First-principles data

Formula	Symmetry	System	Functional	Remark	Result	measured
Mg2GeO4	Fd-3m	+2% biaxial strain in the (110) plane, other dimensions held	PBEsol	-	lowest optical phonon at the zone centre (negative if imaginary) 189.8 cm⁻¹; mean electronic relative permittivity 3.441; long-wavelength refractive index (mean over directions) 1.855	unstrained Mg2GeO4 (Fd-3m): refractive index 1.769 (powder, at 589 nm, grain immersion in white light)
sulvanite Cu3NbS4	P-43m	on the lattice of Cu3VS4	PBE	-	lowest optical phonon at the zone centre (negative if imaginary) 85.82 cm⁻¹; mean electronic relative permittivity 6.749; long-wavelength refractive index (mean over directions) 2.598; birefringence (extraordinary less ordinary index) 0.000	-
Sr$_2$CaGa$_3$Sn$_3$H$_3$	R3	fixed Sr$_2$CaGa$_3$Ge$_3$H$_3$ cell	r2SCAN	-	lowest optical phonon at the zone centre (negative if imaginary) 78.02 cm⁻¹	-
SrZrPd$_2$As$_2$	R3m	-	PET-OMat-S (machine-learned potential)	-	lowest optical phonon at the zone centre (negative if imaginary) 43.79 cm⁻¹	-
Al5PAs3Sb	Cm	-	PET-MAD-S 1.6 (machine-learned potential)	-	lowest optical phonon at the zone centre (negative if imaginary) 69.55 cm⁻¹	-
SrTi2HfO6	P4/mmm	-	SevenNet-l3i5 (machine-learned potential)	-	lowest optical phonon at the zone centre (negative if imaginary) -235.8 cm⁻¹	-
TeSe3	P4/mmm	-	PBEsol	-	lowest optical phonon at the zone centre (negative if imaginary) 59.33 cm⁻¹	-
Zr$_2$P$_2$S	P6$_3$/mmc	-	PET-MAD-S 1.6 (machine-learned potential)	doubtful: it relaxed to a cell whose proportions differ from the given one's by over 8%	lowest optical phonon at the zone centre (negative if imaginary) 21.57 cm⁻¹	-
Pb$_2$HfTiO$_6$	Amm2	-	PBEsol	-	lowest optical phonon at the zone centre (negative if imaginary) -61.13 cm⁻¹	-
MgSiN$_2$	R3m	+3% (0001) biaxial strain	PET-OMat-S+D3(BJ) (machine-learned potential)	-	lowest optical phonon at the zone centre (negative if imaginary) 231.8 cm⁻¹	-
SiGe	Amm2	+2.4% biaxial strain in the (100) plane, other dimensions held	GFN1-xTB (tight binding)	-	lowest optical phonon at the zone centre (negative if imaginary) 66.57 cm⁻¹	-
PbSi$_4$C$_5$	R3m	-	SevenNet-l3i5 (machine-learned potential)	-	lowest optical phonon at the zone centre (negative if imaginary) 73.96 cm⁻¹	-
ordered W$_{0.5}$Mo$_{0.5}$S$_2$	-	nanosheet, biaxially strained in plane by +2.25%	PBEsol	-	lowest optical phonon at the zone centre (negative if imaginary) 137.5 cm⁻¹	-
AlPt$_2$	I4/mmm	-	r2SCAN	-	lowest optical phonon at the zone centre (negative if imaginary) 67.35 cm⁻¹	-
HfSnO4	Cmmm	-	SevenNet-l3i5 (machine-learned potential)	-	lowest optical phonon at the zone centre (negative if imaginary) 114.8 cm⁻¹	-
CaSO$_4$	F$\bar{4}$3m	+1% axial strain in the [001] direction	MACE-MPA-0+D3(BJ) (machine-learned potential)	-	lowest optical phonon at the zone centre (negative if imaginary) -66.20 cm⁻¹	-
PbZnSe$_2$	P6$_3$mc	-	LDA	-	lowest optical phonon at the zone centre (negative if imaginary) 20.95 cm⁻¹	-
BC2N	Pmm2	+3% uniaxial strain along [010]	PBE	-	lowest optical phonon at the zone centre (negative if imaginary) 580.9 cm⁻¹; mean electronic relative permittivity 5.979	-
MoSi2-type Au2Al	I4/mmm	-2% uniaxial strain along [001]	EAM (force field)	-	lowest optical phonon at the zone centre (negative if imaginary) 94.75 cm⁻¹	-
Ca3NP	Pm-3m	-	MACE-MPA-0 (machine-learned potential)	-	lowest optical phonon at the zone centre (negative if imaginary) 106.0 cm⁻¹	-
ordered K$_{0.4}$Na$_{0.6}$Br	I4/mmm	fixed K$_2$Na$_3$Cl$_5$ cell	r2SCAN	-	lowest optical phonon at the zone centre (negative if imaginary) 29.03 cm⁻¹; mean electronic relative permittivity 2.779; long-wavelength refractive index (mean over directions) 1.667; birefringence (extraordinary less ordinary index) -0.007	-
CdHgSTe	R3m	+1.5% (0001) biaxial strain	PET-OMAD-S (machine-learned potential)	-	lowest optical phonon at the zone centre (negative if imaginary) 22.08 cm⁻¹	-
LaAgAl$_3$	I4mm	-	PET-MAD-S 1.6 (machine-learned potential)	-	lowest optical phonon at the zone centre (negative if imaginary) 81.31 cm⁻¹	-
Ca$_2$TiSiO$_6$	P4/mmm	-	rigid-ion Morse (force field)	-	lowest optical phonon at the zone centre (negative if imaginary) -112.3 cm⁻¹	-
ordered In$_{0.5}$Ga$_{0.5}$As	P3m1	fixed InGaSb$_2$ cell	r2SCAN	-	lowest optical phonon at the zone centre (negative if imaginary) 57.46 cm⁻¹	-
NaPt$_3$Al	P6/mmm	-	SevenNet-0 (machine-learned potential)	-	lowest optical phonon at the zone centre (negative if imaginary) 50.19 cm⁻¹	-
MgTiO$_3$	C2/c	-	SevenNet-0 (machine-learned potential)	-	lowest optical phonon at the zone centre (negative if imaginary) 118.9 cm⁻¹	-
YGaAl2N4	P3m1	-2% uniaxial strain along [0001]	PBE	-	lowest optical phonon at the zone centre (negative if imaginary) 72.57 cm⁻¹; mean electronic relative permittivity 5.919; long-wavelength refractive index (mean over directions) 2.433; birefringence (extraordinary less ordinary index) -0.098	-
LiGaSe$_2$	R3m	shear strain of +3.6% between the [1$\bar{1}$00] and [0001] directions	PET-OMAD-S (machine-learned potential)	-	lowest optical phonon at the zone centre (negative if imaginary) 48.32 cm⁻¹	-
TiSSe	-	nanosheet, fixed HfSSe cell	PET-OMat-S (machine-learned potential)	-	lowest optical phonon at the zone centre (negative if imaginary) -69.60 cm⁻¹	-
HfZr$_2$SiO$_8$	P$\bar{4}$m2	-	PBE	-	lowest optical phonon at the zone centre (negative if imaginary) -227.3 cm⁻¹	-
scheelite-type KTcO4	I41/a	at 3 GPa	r2SCAN	-	lowest optical phonon at the zone centre (negative if imaginary) 77.27 cm⁻¹	-